Simulation summary

monoclinic MnFe$_{2}$ (C2/m) | MACE-MPA-0 (machine-learned potential) | bulk modulus 128 GPa
rhombohedral germanium monoselenide (R3m) | PET-MAD-S 1.6 (machine-learned potential) | bulk modulus 31 GPa; vs observed: GeSe (Pnma): bulk modulus = 37.9 GPa
tetragonal TiWTe$_{8}$ (P422) | PET-MAD-S 1.6 (machine-learned potential) | bulk modulus 28 GPa
β-gallium(II) selenide | PBE+D3(BJ) | bulk modulus 31 GPa; vs observed: GaSe (P-6m2): bulk modulus = 34 GPa (give or take 2, by compression)
MgLaLuGe2 (Cmmm) | SevenNet-l3i5 (machine-learned potential) | bulk modulus 68 GPa
diamond-cubic germanium | MACE-MPA-0 (machine-learned potential) | bulk modulus 73 GPa; vs observed: bulk modulus = 76 GPa (isotropic aggregate from single-crystal data)
tetragonal Tl$_{2}$Te$_{5}$ (I4/m) | RPBE | bulk modulus 10 GPa
HgZnSeTe (R3m) | PET-MAD-S 1.6 (machine-learned potential) | bulk modulus 46 GPa
cubic zirconium monosilicide (Fm$\bar{3}$m) | PET-OMat-S (machine-learned potential) | bulk modulus 109 GPa
InGaAlN3 (P3m1) | SevenNet-l3i5 (machine-learned potential) | bulk modulus 153 GPa
tetragonal ordered Mg$_{0.2}$Hg$_{0.8}$Se (I$\bar{4}$m2) | PET-OMat-S (machine-learned potential) | bulk modulus 42 GPa
rhombohedral Hg$_{3}$S$_{2}$Se (R3) | Stillinger-Weber (force field) | bulk modulus 62 GPa
rhombohedral ordered InP$_{0.5}$As$_{0.5}$ (R3m) | PET-OMat-S+D3(BJ) (machine-learned potential) | bulk modulus 59 GPa
face-centered cubic platinum | GGA-PBE | bulk modulus 243 GPa; vs observed: bulk modulus = 278.3 GPa (fcc)
tetragonal Fe$_{3}$Pt$_{2}$ (P4/mmm) | SevenNet-l3i5 (machine-learned potential) | bulk modulus 76 GPa
Ga8P3NAs4 (R3m) | r²SCAN | bulk modulus 83 GPa